Volume: theory against experiment

C16H28Cl2Pt (P-1): calculated: r²SCAN+rVV10 8.25 Å³/atom | lab: 8.94 Å³/atom (293 K, diffraction)
PtTe (R-3m): calculated: PBEsol 22.48 Å³/atom; LDA 22.15 Å³/atom; PBE0 23.07 Å³/atom; optB86b-vdW 23.16 Å³/atom; PBE 23.74 Å³/atom; vdW-DF3-opt2 23.03 Å³/atom; BLYP 26.92 Å³/atom; r²SCAN+D3 22.78 Å³/atom | lab: 22.65 Å³/atom (diffraction)
CH7N9 (P21/c): calculated: r²SCAN+rVV10 9.09 Å³/atom | lab: 9.61 Å³/atom (150 K, diffraction)
C6H8MnO4S2 (P21212): calculated: r²SCAN+rVV10 9.9 Å³/atom | lab: 10.44 Å³/atom (294 K, diffraction)